First-principles data

Compound; Space group; Case; Method; Remark; Result; observed
cubic Ca2TiSnO6; Fm-3m, #225; -; SevenNet-0 (machine-learned potential); -; atomic volume 12.6 Å³ per atom; -
Nb; -; -3% uniaxial deformation along [001], cell otherwise fixed; r2SCAN; -; calculated bandgap energy 0.00 eV; unstrained Nb (Im-3m): band gap 0 eV (a metal, no gap)
rhombohedral Mo3NbC2N2; R-3m, #166; -; PET-MAD-S 1.6 (machine-learned potential); -; "G_H 47.40 GPa; aggregate Young's modulus Y (VRH) 134.0 GPa; second-order elastic constant C11 349.7 GPa; second-order elastic constant C12 183.6 GPa; second-order elastic constant C13 222.7 GPa; second-order elastic constant C33 377.9 GPa"; -
SnZn4Se5; I4/mmm; -; PET-OMat-S (machine-learned potential); without LO-TO splitting; top zone-centre optical mode 173 cm^-1; -
SeO2Br2; P4/mmm; -; r2SCAN; -; atomic volume 21.3 Å³ per atom; -
cubic LaO2; Fm-3m, #225; -; HSEsol; -; calculated bandgap energy 0.00 eV; -
As2SSe2; C2/m; at 1 GPa; MN12-SX; -; "reflectivity at 589 nm 45.70 %; real refractive index (589 nm) 4.911; imaginary refractive index (589 nm) 1.112; real refractive index (193 nm) 1.220; imaginary refractive index (193 nm) 2.237"; As2SSe2 (amorphous) at ambient pressure: refractive index 2.7 (at 1550 nm)
monoclinic CsKLiSb; P21/m, #11; -; HSE06; -; "calculated minimum direct band gap 1.866 eV; directional harmonic mean hole mass ⟨1/m_h*⟩⁻¹ 1.667 m0"; -
MgSc2TiO; P4/mmm; -; MACE-MPA-0 (machine-learned potential); -; "second-order elastic constant C44 65.95 GPa; isotropic Poisson ratio (VRH) 0.294; aggregate compressional wave velocity V_P 6.899 km s⁻¹; transverse sound velocity v_t of the polycrystalline aggregate 3.725 km s⁻¹; elastic Debye temperature θ_D 476.9 K"; -
triclinic C4H20Cl6Ir2O6; P-1, #2; at p = 4 GPa; optB86b-vdW; -; calculated bandgap energy 2.04 eV; -
Pb2O3; R-3; -; r2SCAN+rVV10; -; calculated minimum direct band gap 1.859 eV; -
tetragonal PtIn3; I4/mmm, #139; -; HSE12; doubtful: the cell is unstable against strain in DFT; "second-order elastic constant C11 87.80 GPa; second-order elastic constant C12 92.28 GPa; second-order elastic constant C13 64.95 GPa; second-order elastic constant C33 120.5 GPa; second-order elastic constant C44 -30.02 GPa"; -
tetragonal ordered Cs0.5K0.5TlSe2; I422, #97; I422 configuration, 33% heteroatomic pairs; PBEsol; -; atomic volume 30.6 Å³ per atom; -
orthorhombic ordered Ga0.5Al0.5P0.5As0.5; Pmm2, #25; biaxial ε_∥ = +0.75%, (100) plane; GW (G0W0 from r2SCAN); -; calculated minimum direct band gap 2.258 eV; -
α-AlH3; -; at p = 15 GPa; WC; -; calculated bandgap energy 2.62 eV; AlH3 (R-3c) at ambient pressure: optical gap 3.72 eV (powder, UV-vis diffuse reflectance absorption edge)
K2FeSe2O6; R-3m; -; B3LYP; -; magnetization M 0.36 Bohr magnetons per atom; -
rhombohedral BaBi2O4; R-3m, #166; -; r2SCAN+D3(BJ); -; atomic volume 20.3 Å³ per atom; -
hexagonal Ga2AlB3N6; P-62m, #189; -; HSE06+D3; doubtful; directional harmonic mean hole mass ⟨1/m_h*⟩⁻¹ 0.692 m0; -
L12 Ni3Ge; Pm-3m, #221; -; PBEsol; -; enthalpy of formation -0.34 eV/atom; formation enthalpy -117 kJ/mol
monoclinic ordered Mg2TeI1.5Br0.5; Cm, #8; -; r2SCAN+D3(BJ)-ATM; -; low-frequency dielectric constant 10.2; -
monoclinic SeBr3; Cm, #8; at p = 3 GPa; sX-LDA; -; calculated bandgap energy 1.99 eV; -
Hg2ZnSe2Te; I-4m2; -; LDA; -; atomic volume 27.3 Å³ per atom; -
BaAgBi; P63/mmc; -; MACE-MPA-0 (machine-learned potential); -; atomic volume 33.6 Å³ per atom; volume 32.39 Å³/atom (diffraction)
tetragonal Ta3WFe2; P4/mmm, #123; -; PBEsol; -; atomic volume 14.9 Å³ per atom; -
hexagonal VTe2; P63mc, #186; -; MACE-MPA-0 (machine-learned potential); doubtful: it includes the strain energy of another functional's geometry; enthalpy of formation -0.33 eV/atom; -
monoclinic La5Sn2O12; C2/m, #12; -; r2SCAN; -; near-Fermi-level density of states (DOS, window half-width ≈ 0.4 eV) 0.869 states/eV per atom; -
tetragonal Cd4AgAl3; P4/mmm, #123; -; PBEsol; -; atomic volume 18.8 Å³ per atom; -
MgMnNi2N; P4/mmm; -; MACE-MPA-0 (machine-learned potential); -; atomic volume 11.6 Å³ per atom; -
orthorhombic FeSnPb; Ima2, #46; AFM, alternating (001) planes; BLYP; doubtful: it includes the strain energy of another functional's geometry; ΔE relative to the FM-initialized calculation 39.28 meV per Fe atom; -
tetragonal BaCu2As2; P4/nmm, #129; in the BaCu2Sb2 lattice; PBEsol; doubtful; near-Fermi-level density of states (DOS, window half-width ≈ 0.2 eV) 0.423 states/eV per atom; -
monoclinic C2H6Hg; P21/c, #14; -; vdW-DF3-opt2; -; calculated bandgap energy 4.04 eV; -
Y2CoNi4Sn3; P-4m2; -; PBEsol+SOC; -; "near-Fermi-level density of states (DOS, window half-width ≈ 0.2 eV) 0.922 states/eV per atom; largest single-site spin moment (m_max) 1.611 μB; largest magnitude of the atomic orbital moment μ_L 0.125 μB"; -